First-principles data

CoSiP2 in C2 / r2SCAN / atomic volume: 16.4 Å³ per atom
HfZrZnGa in I-4m2 / LDA / E_f: -0.41 eV per atom
SbSO in I4/mmm / HSE06 (remark: doubtful) / calculated minimum vertical band gap: 1.284 eV
Pb3S2Se in C2/c, biaxial ε_∥ = -2.4%, (001) plane / PBEsol / frequency of the lowest Γ-point optical mode (negative values denote imaginary frequencies): 43.83 cm⁻¹
wurtzite gallium mononitride in P6_3mc / PBEsol / atomic volume: 11.4 Å³ per atom; vs experiment: volume 11.52 Å³/atom (diffraction)
SrLi2S2 in P-3m1 / rev-vdW-DF2 / E_f: -1.81 eV per atom
Ca2SbPtN2 in Pmmm / LDA / E_f: -0.83 eV per atom
Sc2SbTe in R3m / SCAN+rVV10 / calculated VBM–CBM gap: 0.00 eV
MgCd2Se3 in Cmc21, -2% biaxial strain in the (001) plane / LAK / calculated minimum vertical band gap: 2.131 eV
In5AlN3P3 in P3m1, under +5.4% shear between [0001] and [1-100] / r2SCAN+SOC / D(E) averaged from about 0.4 eV below to about 0.4 eV above E_F: 0.053 states/eV per atom / E_strain: 5.729 meV atom⁻¹ / shear stress component: 1.744 GPa
YScAg4 in C2/m / PBEsol / D(E) averaged from about 0.2 eV below to about 0.2 eV above E_F: 0.406 states/eV per atom
Lu2N in R-3m / r2SCAN+SOC / calculated VBM–CBM gap: 0.00 eV
CuSnCl6 in R-3 / r2SCAN / E_f: -0.87 eV per atom
Mn2CoAl in F-43m, biaxial ε_∥ = -1.5%, (110) plane / PET-OMat-S+D3(BJ) (machine-learned potential) / E_strain: 7.217 meV atom⁻¹ / average in-plane stress (tensile positive): -7.039 GPa
NaInS2 in P-3m1 / PBEsol / frequency of the lowest Γ-point optical mode (negative values denote imaginary frequencies): 105.5 cm⁻¹ / orientation-averaged phonon thermal conductivity at 300 K: 3.107 W/mK / κ_L perpendicular to c at 300 K: 3.617 W/mK / c-axis phonon thermal conductivity κ_ph at T = 300 K: 2.087 W/mK / direction-averaged lattice contribution to the thermal conductivity at 300 K with every element isotopically pure: 3.110 W/mK
La2Ge2Se in R-3m / LDA / atomic volume: 24.4 Å³ per atom
Ta5W4 in P-3m1 / LDA / atomic volume: 16.2 Å³ per atom
La2AgSn in Fm-3m / AM05 / E_f: -0.53 eV per atom
PdAuZn in Cm, -2.25% biaxial strain in the (001) plane / LDA / D(E) averaged from about 0.2 eV below to about 0.2 eV above E_F: 0.247 states/eV per atom / E_strain: 11.79 meV atom⁻¹ / average in-plane stress (tensile positive): -5.970 GPa
NbRu2 in P-6m2 / PET-OMAD-S (machine-learned potential) / Voigt–Reuss–Hill shear modulus: 55.85 GPa / polycrystalline Young's modulus (Hill): 155.6 GPa / elastic constant C11: 328.3 GPa / elastic constant C12: 207.2 GPa / elastic constant C13: 175.2 GPa / elastic constant C33: 419.2 GPa
RbGeP in R3m / PET-OMAD-S (machine-learned potential) / E_f: -0.28 eV per atom
AgAlSiS4 in I-4 / r2SCAN / crystal density: 3.221 g/cm3 / nearest-neighbor distance averaged over all atoms: 2.216 Å / unit-cell parameter a: 5.585 Å / c lattice constant: 9.626 Å / avg. NN distance at the S site (3 neighbors): 2.321 Å
B2 PdCu in Pm-3m, 4 GPa / SCAN / atomic volume: 12.9 Å³ per atom; vs experiment: PdCu (Pm-3m) at ambient pressure: volume 13.34 Å³/atom (diffraction)
TaCr7 in I4/mmm / PET-OMat-S (machine-learned potential) / atomic volume: 12.4 Å³ per atom
CoPdCu in Imm2 / PBEsol+SOC / total magnetic moment per atom: 0.70 μ_B/atom
MgZn4S3Te2 in Imm2, -2% uniaxial strain parallel to [100] / HSE06 / calculated VBM–CBM gap: 1.79 eV
LaScPt2Zn in I-4m2 / r2SCAN+SOC / atomic volume: 20.8 Å³ per atom
LiMgLaPd2 in I-4m2, +0.8% uniaxial strain parallel to [100] / r2SCAN+SOC / atomic volume: 20.5 Å³ per atom
wolframite-type magnesium molybdate / TASK / calculated minimum vertical band gap: 3.331 eV; vs experiment: MgMoO4 (C2/m): band gap 4.97 eV (single crystal, optical absorption edge)
TiReS3Se in P3m1 / LDA / D(E) averaged from about 0.2 eV below to about 0.2 eV above E_F: 0.835 states/eV per atom / largest local magnetic moment (spin contribution): 0.000 μB
alpha-cristobalite GeO2 in P41212, +2.25% uniaxial strain along [100] / PBEsol / ε_s: 5.7; vs experiment: unstrained GeO2 (P42/mnm): static permittivity 14.5 (single crystal, in the basal plane, infrared reflectance)
SnPSe in Immm / HSE06 / E_f: 0.06 eV per atom